Simulation summary

- LiTaWO6 in Immm: r²SCAN volume per atom 13 Å^3/atom
- Mg2BeN2 in P21/c: r²SCAN volume per atom 9 Å^3/atom
- Ba2AsI in R-3m: HSE06 volume per atom 42 Å^3/atom
- LaCo5Si3 in Cmcm: r²SCAN volume per atom 14 Å^3/atom
- P2BrCl7 in Cm: r2SCAN+rVV10 volume per atom 29 Å^3/atom
- CoMnF4 in P2: r2SCAN+U volume per atom 12 Å^3/atom
- ZnI2 in I-42d: r2SCAN+rVV10 volume per atom 36 Å^3/atom
- VNiP in P4/nmm: PBEsol volume per atom 11 Å^3/atom
- TmPd5In3 in P3m1: PBE volume per atom 18 Å^3/atom
- MgS2O7 in P21: r²SCAN volume per atom 13 Å^3/atom
- Fe2Se3 in Cc: r²SCAN volume per atom 25 Å^3/atom
- BaBeAsH in P4/nmm: r²SCAN volume per atom 19 Å^3/atom
- ScZrRh6Be in F-43m: r²SCAN volume per atom 14 Å^3/atom
- Ba2OTe in I4/mcm: r2SCAN+rVV10 volume per atom 31 Å^3/atom; vs lab value: Ba2OTe (P4/nmm): volume 31.49 Å³/atom (200 K, diffraction)
- LiCaTiF6 in P-31c: r²SCAN volume per atom 13 Å^3/atom
- Te4O11F2 in C2: r²SCAN volume per atom 11 Å^3/atom